{"formula": "CdSn3O4", "case": "sheet", "xc": "PBEsol", "remark": "doubtful", "harmonic average of the effective mass of holes over crystal directions [m₀]": 3.772}
{"formula": "BaZrIn6", "sg": "P4/mmm", "xc": "PET-OMat-S (machine-learned potential)", "average volume per atom [Å³/atom]": 27.1}
{"formula": "tetragonal ZrSiTe", "sg": "#129", "case": "uniaxially strained by -3% along [110]", "xc": "LDA", "uniaxial stress (tension positive) [GPa]": -6.399}
{"formula": "α-GeS", "sg": "#62", "expt.": "density 4.24 g/cm³ (orthorhombic, single crystal, calculated from X-ray cell), a = 10.47, b = 3.64, c = 4.3 Å (295 K, on the paper's own axes)", "xc": "PBEsol", "ρ [g cm⁻³]": 4.442, "mean NN distance [Å]": 2.444, "lattice constant a [Å]": 10.32, "lattice parameter b [Å]": 3.670, "c [Å]": 4.131, "⟨dNN⟩ (S site, 6-fold coordination) [Å]": 2.801}
{"formula": "monoclinic SnSiGeO6", "sg": "#3", "xc": "PBE", "average volume per atom [Å³/atom]": 17.7}
{"formula": "B2 AlNi", "sg": "Pm-3m", "expt.": "C44 116 GPa", "xc": "PBEsol", "elastic stiffness coefficient c44 [GPa]": 127.8}
{"formula": "orthorhombic VAs", "sg": "#62", "case": "same cell size and shape as FeAs", "xc": "PBEsol", "calculated energy gap [eV]": 0.00}
{"formula": "trigonal TiO2", "sg": "#152", "case": "uniaxially strained by +0.75% along [0001]", "expt.": "unstrained TiO2 (P42/mnm): volume 10.41 Å³/atom (diffraction)", "xc": "Buckingham (force field)", "average volume per atom [Å³/atom]": 21.4}
{"formula": "orthorhombic K2NiAs2", "sg": "#63", "xc": "PBE", "remark": "doubtful: it includes the strain energy of another functional's geometry", "E_f [eV atom⁻¹]": -0.36}
{"formula": "hexagonal Ir6TiSi2", "sg": "#174", "case": "at 9 GPa", "xc": "PBEsol", "N(E) within ~0.2 eV of EF [states/eV per atom]": 0.822}
{"formula": "CaF2-type CoSi2", "case": "uniaxially strained by +1% along [111], zero transverse strain", "xc": "PBE", "frequency of the lowest Γ-point optical mode (negative values denote imaginary frequencies) [cm⁻¹]": 314.7}
{"formula": "Hg4SnGeSe8", "sg": "C2", "case": "+3.6% uniaxial strain along [010]", "xc": "PBE", "lattice constant a [Å]": 8.227, "lattice parameter b [Å]": 12.27, "c [Å]": 8.230, "ρ [g cm⁻³]": 6.496, "mean NN distance [Å]": 2.565, "shortest bond length from Sn to its first coordination sphere [Å]": 2.585}
{"formula": "HfTiS6", "case": "nanosheet, -2% in-plane biaxial strain", "xc": "PBE", "remark": "doubtful: the gap is so narrow that the bands may be inverted", "harmonic average of the effective mass of holes over crystal directions [m₀]": 0.363}
{"formula": "Ho8CoGa3", "sg": "P63mc", "xc": "PBE", "average volume per atom [Å³/atom]": 24.7}
{"formula": "orthorhombic Pd2GeSi", "sg": "#31", "xc": "SevenNet-l3i5 (machine-learned potential)", "bulk modulus B [GPa]": 136}
{"formula": "Y2ScGaAlN5", "sg": "Cm", "xc": "WC", "calculated minimum direct energy gap [eV]": 1.385}